{"formula": "Cu4SnSiS6", "sg": "Cm", "xc": "DFT (r2SCAN)", "mean electron effective mass [m_e]": 0.19}
{"formula": "LaYO2H2", "sg": "P-4m2", "case": "2 + 2 superlattice", "xc": "DFT (LDA)", "formation energy [eV/atom]": -2.47}
{"formula": "ordered InSe0.5S0.5", "sg": "Pmn2_1", "xc": "DFT-PBEsol", "remark": "doubtful: it relaxed to a cell whose proportions differ from the given one's by over 8%", "static dielectric constant": 21.3}
{"formula": "HfTaIr4Zn2", "sg": "P4/mmm", "xc": "DFT (r2SCAN)", "formation energy [eV/atom]": -0.71}
{"formula": "KGaTe2", "sg": "I-42d", "xc": "B1WC", "volume [Å³/atom]": 35.1}
{"formula": "MoSi2-type Zr2Pd", "sg": "I4/mmm", "xc": "EAM (force field)", "volume [Å³/atom]": 21.0, "observed": "volume = 19.87 Å³/atom (diffraction)"}
{"formula": "BaAgGa", "sg": "P4/nmm", "xc": "HSEsol", "calculated band gap [eV]": 0.00}
{"formula": "LaScO3", "sg": "P21/m", "xc": "r²SCAN+rVV10", "remark": "doubtful", "hole mass (harmonic mean over directions) [m_e]": 2.226}
{"formula": "CaMg2CdO4", "sg": "Cmmm", "xc": "DFT (LDA)", "remark": "doubtful: it includes the strain energy of another functional's geometry", "energy of mixing from Mg3CdO4 and Ca3CdO4 in the Cmmm structure [meV/atom]": 103.8}
{"formula": "Li2Al2Se3Te", "sg": "C2", "xc": "PBEsol+D3(BJ)", "calculated band gap [eV]": 2.71}
{"formula": "In2AlN2P", "sg": "P3m1", "xc": "DFT-PBEsol", "remark": "without LO-TO splitting", "highest zone-center phonon frequency [cm-1]": 717}
{"formula": "PbHg2ZnTeS3", "sg": "Pmm2", "xc": "PET-MAD-S 1.6+D3(BJ) (machine-learned potential)", "highest zone-centre vibration of the computed cell [cm⁻¹]": 310.5, "energy of mixing from PbHg2ZnTe4 and PbHg2ZnS4 in the Pmm2 structure [meV/atom]": 10.00}
{"formula": "ordered Hf0.5Zr1.5Au", "sg": "P4mm", "xc": "WC", "density of states within about 0.2 eV of the Fermi level [states/eV per atom]": 0.518}
{"formula": "Mg2ZrO4", "sg": "Imma", "xc": "DFT-PBEsol", "mean electron effective mass [m_e]": 1.13}
{"formula": "MgSr2Al7", "sg": "P-4m2", "case": "on the lattice of MgLa2Al7", "xc": "HISS", "remark": "doubtful", "density of states within about 0.2 eV of the Fermi level [states/eV per atom]": 0.201}
{"formula": "zirconium silicate", "sg": "I4_1/a", "case": "on the lattice of ZrGeO4", "xc": "hybrid DFT (HSE06)", "calculated smallest direct gap [eV]": 5.751}
{"formula": "ZrTiPd", "sg": "P4/mmm", "xc": "r²SCAN-L", "formation energy [eV/atom]": -0.41}
{"formula": "magnesium cyanamide", "sg": "R-3m", "case": "+1.5% shear strain between [11-20] and [1-100]", "xc": "AM05", "calculated smallest direct gap [eV]": 4.619}
{"formula": "Ta2CrFe", "sg": "P4/mmm", "xc": "DFT (r2SCAN)", "remark": "without LO-TO splitting", "highest zone-center phonon frequency [cm-1]": 296}
{"formula": "Sn3SSe2Te3", "sg": "P3m1", "xc": "r²SCAN+rVV10", "remark": "doubtful: it relaxed to a cell whose proportions differ from the given one's by over 8%; without LO-TO splitting", "highest zone-center phonon frequency [cm-1]": 281}
{"formula": "ordered Mg1.5Zn0.5GeO4", "sg": "R-3m", "xc": "hybrid DFT (HSE06)", "energy of mixing from Mg2GeO4 and Zn2GeO4 in the Fd-3m structure [meV/atom]": -2.435}
{"formula": "Cu2CdGeSe2Te2", "sg": "Fmm2", "xc": "HISS", "calculated smallest direct gap [eV]": 0.918}
{"formula": "ordered Hf0.5Ti0.5SiO4", "sg": "I-4m2", "case": "on the lattice of HfSnSi2O8", "xc": "mBJ", "calculated smallest direct gap [eV]": 3.310}
{"formula": "LaCu2Ga", "sg": "R-3m", "xc": "hybrid DFT (HSE06)", "formation energy [eV/atom]": -0.38}
{"formula": "BaGaSi", "sg": "P-6m2", "case": "on the lattice of BaCuSi", "xc": "DFT-PBEsol", "density of states within about 0.2 eV of the Fermi level [states/eV per atom]": 0.523, "mean Fermi velocity [10⁵ m/s]": 4.348, "Drude plasma energy (mean over directions) [eV]": 3.625, "Drude plasma energy (in the basal plane) [eV]": 4.123, "Drude plasma energy (along c) [eV]": 2.328, "resistivity times mean free path, ρλ (mean over directions) [10⁻¹⁶ Ω m²]": 19.86}
{"formula": "Nb2Cu", "sg": "P2_1/m", "case": "on the lattice of V2Cu", "xc": "DFT-PBEsol", "remark": "without LO-TO splitting", "highest zone-center phonon frequency [cm-1]": 341}
{"formula": "Pb2SiGe2", "sg": "Cm", "xc": "DFT (r2SCAN)", "formation energy [eV/atom]": 0.24}
{"formula": "NaAg2InCl6", "sg": "R3", "xc": "WC", "lowest optical phonon at the zone centre (negative if imaginary) [cm⁻¹]": 43.97}
{"formula": "ordered Mg0.25Cd0.75Te0.75Se0.25", "sg": "Pm", "xc": "PET-MAD-S 1.6 (machine-learned potential)", "shear modulus (Hill average) [GPa]": 13.46, "Young's modulus (Hill average) [GPa]": 36.24, "highest zone-centre vibration of the computed cell [cm⁻¹]": 262.6, "Poisson's ratio (Hill average)": 0.346, "longitudinal speed of sound in a polycrystal [km/s]": 3.334, "transverse speed of sound in a polycrystal [km/s]": 1.617}
{"formula": "ZnSn2O5", "sg": "Cmcm", "xc": "hybrid DFT (HSE06)", "lattice constant a [Å]": 3.926, "lattice constant b [Å]": 10.32, "lattice constant c [Å]": 10.30, "density [g/cm³]": 6.098, "mean distance to the nearest neighbour [Å]": 2.002}
{"formula": "Mg3Cu2In", "sg": "P4/mmm", "xc": "PET-OMAD-S (machine-learned potential)", "volume [Å³/atom]": 17.5}
{"formula": "YGa4N5", "sg": "I4/m", "xc": "hybrid DFT (HSE06)", "calculated smallest direct gap [eV]": 2.839}